Simulation summary

- Sc2PdSi2(100) (No. 127), 9.5 Å film: r2SCAN nearest-neighbor distance averaged over all atoms 2.569 Å, height difference between the highest and lowest nuclei in the film 8.408 Å, minimum distance between any two atoms 2.400 Å
- Ga7P2As4Sb (No. 8), neutral arsenic antisite on the gallium site (AsGa) (site 2 of 7), 42-atom cell: HSE06 theoretical largest energy gap near the Fermi level 0.437 eV, theoretical HOMO-LUMO gap 0.437 eV
- YSbS3 (P21/m): HSE06 theoretical largest energy gap near the Fermi level 1.395 eV, theoretical HOMO-LUMO gap 1.395 eV
- Hf2Zr3MoN6 (No. 157), neutral hafnium monovacancy (VHf), 36-atom cell, from the pure elements: r2SCAN E_form 4.88 eV
- Na3AlF6 (P21/c), In substituting for Al, 1 in 4: PBEsol theoretical largest energy gap near the Fermi level 5.937 eV, theoretical HOMO-LUMO gap 5.937 eV
- In4GaAs5(100) (No. 119), 8.5 Å film: PBEsol theoretical direct band gap 0.820 eV [expt.: In0.8Ga0.2As (alloy, zinc blende, F-43m): band gap 0.52 eV (film, 300 K, photoluminescence)]
- ZrPtGe(001) (No. 62), 3.8 Å film: HSE06 electronic DOS in a window of about ±0.2 eV centered on the Fermi energy 0.671 states/eV per atom
- TiNb2Mo3 (No. 123), niobium-site chromium (CrNb), 1 in 8: HSE06 electronic DOS in a window of about ±0.4 eV centered on the Fermi energy 0.858 states/eV per atom
- VIrCoGa (No. 216): mBEEF electronic DOS in a window of about ±0.4 eV centered on the Fermi energy 0.295 states/eV per atom, electron spin polarization in an energy window around EF 86.55 %, max. atomic spin moment ms 1.620 μ_B
- MoZnInF6 (No. 149), neutral interstitial hydrogen (H_i), 27-atom cell: RS-DDH theoretical HOMO-LUMO gap 4.463 eV, total magnetic moment per cell 8 μ_B, max. atomic spin moment ms 2.013 μ_B
- Zr2RuZn (No. 123): HSE06 theoretical VBM–CBM gap 0.00 eV
- InAl2Sb3 (No. 6), neutral aluminum monovacancy (VAl) (site 3 of 4), 24-atom cell: SCAN theoretical largest energy gap near the Fermi level 0.590 eV, theoretical HOMO-LUMO gap 0.000 eV
- alpha-USi2: PBEsol electronic DOS in a window of about ±0.2 eV centered on the Fermi energy 1.690 states/eV per atom
- CaVF4 (No. 109), fluorine-site bromine (Br_F) (next to 1 Ca and 2 V), 1 in 16: PBEsol+DMFT maximum long-time d-shell magnetic moment in the paramagnetic phase 2.976 μ_B, largest instantaneous d-shell magnetic moment 3.011 μ_B
- CoTeS (P3m1), sheet, 4 layers: r²SCAN+rVV10 (remark: doubtful) E_vac − EF 4.70 eV
- HfSn2S2Se4 (C2/m), sheet, 2 layers: LDA electron affinity (EA) 5.82 eV
- TaV2Si6(001) (No. 21), 19.2 Å film: LDA electronic DOS in a window of about ±0.2 eV centered on the Fermi energy 0.564 states/eV per atom
- Pb3SnS4(010) (No. 12), 8.3 Å film: HSE06 electron affinity (EA) 3.08 eV
- PdAl3(100) (No. 62), 16.8 Å film: PBEsol electronic DOS in a window of about ±0.2 eV centered on the Fermi energy 0.358 states/eV per atom
- ZrTaAu8 (No. 65): r²SCAN+D3(BJ)-ATM (remark: doubtful: the cell and its end members may not have kept one structure) mixing enthalpy with respect to I4/mmm TaAu4 and I4/mmm ZrAu4 62.56 meV atom⁻¹
- KZnSb (P-6m2), (11-20) surface, 9.0 Å film: r2SCAN theoretical VBM–CBM gap 1.18 eV
- Zr8N3O2 (No. 12), zirconium-site hafnium (HfZr) (next to 2 N and 2 O), 1 in 16: PBEsol ΔE_sub 0.16 eV
- In3AlAs3Sb (No. 25): PBEsol theoretical HOMO-LUMO gap 0.000 eV
- Sr2SnO4 (No. 64), strontium-site lead (PbSr), 1 in 8: HSE06 ΔE_sub 4.18 eV
- Ti2Mo(001) (No. 139), 14.1 Å film: EAM (force field) specific surface energy 1.43 J/m²
- In2GaPAs2 (No. 1), phosphorus-site silicon (SiP), 1 in 6: r2SCAN ΔE_sub 1.80 eV
- TaTi2W4Cr (No. 12): PET-OMat-S (machine-learned potential) atomic volume 15.9 Å³ per atom
- Ra2YMoO6 (No. 225), neutral interstitial hydrogen (H_i), 30-atom cell: r2SCAN (remark: doubtful: the cell's symmetry or starting geometry may have kept it from a lower structure) maximum change in position of a host atom 0.208 Å
- NbMo3S4Se4 (P-6m2): vdW-DF2 single-crystal elastic constant C33 41.31 GPa, single-crystal elastic constant C44 6.67 GPa, Poisson's ratio from the Hill-averaged bulk and shear moduli 0.279
- In4AlP2As3 (No. 8): PBEsol (remark: without LO-TO splitting) highest-frequency Γ mode without LO–TO splitting 402 1/cm
- LaScGa2 (No. 123): LDA electronic DOS in a window of about ±0.4 eV centered on the Fermi energy 0.608 states/eV per atom
- SrCa2TeO6 (No. 148), oxygen-site hydrogen (HO), 1 in 18: DD-r²SCANH (remark: doubtful) theoretical largest energy gap near the Fermi level 2.966 eV